Calculated properties

MoB3 in R-3m
functional: HSE06 hybrid DFT
volume: 9.0 Å³ per atom

K2ScTlI6 in R3
functional: DFT (PBEsol)
volume: 43.0 Å³ per atom

BaSr2SnO in P4/mmm
functional: r2SCAN meta-GGA
volume: 29.2 Å³ per atom

Au₂Cu₂In in C2/m
functional: HSE06 hybrid DFT
volume: 16.1 Å³ per atom

boron bromide (BBr₃) in P6₃/m, external pressure of 4 GPa
functional: HSE06+D3
volume: 24.6 Å³ per atom
observed: BBr3 (P63/m) at ambient pressure: volume 30.65 Å³/atom (diffraction)

tin tetrahydride (SnH₄) in C2/c, external pressure of 1 GPa
functional: rVV10
volume: 12.9 Å³ per atom

BiPTe2Br2 in Pm
functional: rVV10
volume: 32.3 Å³ per atom

Cd₂ZnTe₃ in P3m1, ε_biax = +0.5% in the (0001) plane
functional: r2SCAN meta-GGA
volume: 33.2 Å³ per atom